First-principles data

Task: estimate the VASP (PBE+U) result for Na–O in Al18Ga18N36.
Answer: energy of the defect level above the VB edge 1.429 eV, hole capture barrier ΔE_b 0.473 eV, DLTS peak temp. 699 K and radiative capture coefficient C_n 0.152 10⁻¹³ cm³/s

Q: What does r²SCAN give for PtDyGe2 in Immm?
A: The ρ is 10.86 g/cm³, the energy relative to competing phases is -9 meV per atom and the density of states at the Fermi level is 0.26 per eV per atom.

Task: estimate the r²SCAN result for SnIn2Ni2Mg in R3m.
Answer: ρ 7.07 g/cm³, energy relative to competing phases 39 meV per atom, atomization energy per atom 3.38 eV per atom and density of states at the Fermi level 0.46 per eV per atom

Q: What does r²SCAN give for BaLi2SiTe4 in I-42m?
A: The atomic volume is 31.9 A^3/atom.

Q: What does r²SCAN give for Lu2BaO4 in Pnma?
A: The ρ is 8.82 g/cm³, the energy relative to competing phases is -1 meV per atom and the atomization energy per atom is 6.73 eV per atom.

Task: estimate the r²SCAN result for InP: the InP(110) surface with 2 O, 1 Si and 2 H added, structure c3f588.
Answer: ΔE vs. initial structure -4.21 eV

Q: What does r²SCAN give for Pt2Mo-type Ni2Mo?
A: The net magnetization is 0.00 Bohr magnetons per atom.

Task: estimate the r²SCAN result for yttrium monoaluminate(001) in Imma.
Answer: E_surf 1.81 J/m^2

Q: What does r²SCAN give for Li19Na9Si7O28 in P1?
A: The calculated smallest direct gap is 3.76 eV.

Q: What does GGA-PBE give for IrTi(111) in Cmcm?
A: The E_surf is 1.94 J/m^2.

In experiments on PbI2 (P-3m1), the formation enthalpy is -175 kJ/mol, or -0.606 eV per atom.
Q: What does r2SCAN+rVV10 give for 4H-plumbous iodide?
A: The ΔH_f is -0.73 eV per atom.

Task: estimate the r²SCAN result for Ru2MoZrP2 in P21/m.
Answer: ΔH_f -0.90 eV per atom

Q: What does r²SCAN give for the (10-10) surface of RuB2S3 in P6322?
A: The work function is 4.79 eV.

Task: estimate the r2SCAN+rVV10 result for FeIBr in P2221.
Answer: ΔH_f -0.46 eV per atom

Q: What does r²SCAN give for Pt6LaB2 in C2/m?
A: The calculated band gap is 0.00 eV.

Q: What does r²SCAN give for NaScHfO4 in Pmc21?
A: The E_ST (hole) is 0.68 eV and the hole polaron level above the VBM is 2.04 eV.